Calculated properties

We ran r2SCAN+U+rVV10 on rokühnite (FeCl2·2H2O) and found that its largest atomic moment is 3.44 μB, its magnetisation is 0.00 T and its lead of parallel spins over the best other order is -2 meV per magnetic atom. As measured, it has a saturation moment per atom of 0.4722 μB (in a saturating field, 4 K, static-field magnetization).
When Ti3CrFe4 [Im-3m] is calculated with DFT-PBEsol, the largest atomic moment is 1.37 μB, the magnetisation is 0.23 T, the size of the spin polarisation at Fermi level is 83 % and the lead of parallel spins over the best other order is 39 meV per magnetic atom.
When NiInCl3 [Pnma] is calculated with r2SCAN+U+rVV10, the largest atomic moment is 1.67 μB, the magnetisation is 0.00 T and the lead of parallel spins over the best other order is -1 meV per magnetic atom.
When IrNiSr2O5 [P4/mmm] is calculated with DFT-r2SCAN, the largest atomic moment is 1.28 μB, the magnetisation is 0.30 T, the size of the spin polarisation at Fermi level is 96 % and the lead of parallel spins over the best other order is 19 meV per magnetic atom.
When manganous acid (MnO(OH)2) [Cm] is calculated with r2SCAN+rVV10, the largest atomic moment is 2.39 μB, the magnetisation is 0.00 T and the lead of parallel spins over the best other order is -9 meV per magnetic atom.
When AlNi4Mn3 [R-3m] is calculated with DFT-r2SCAN, the largest atomic moment is 3.77 μB, the magnetisation is 1.73 T, the size of the spin polarisation at Fermi level is 54 % and the lead of parallel spins over the best other order is 18 meV per magnetic atom.
We ran DFT-r2SCAN on Fe2MnB3 [Pnma] and found that its largest atomic moment is 2.42 μB, its magnetisation is 1.52 T, its size of the spin polarisation at Fermi level is 12 % and its lead of parallel spins over the best other order is 48 meV per magnetic atom.
When spinel manganese thiochromite is calculated with DFT-r2SCAN, the largest atomic moment is 4.14 μB, the magnetisation is 0.54 T and the lead of parallel spins over the best other order is -5 meV per magnetic atom. In experiments on it, the ordered moment is 4.7 μB (for Mn, at 4.2 K, by neutron diffraction) and the saturation moment per atom is 0.181 μB (spinel, 4.2 K, at 10 kOe).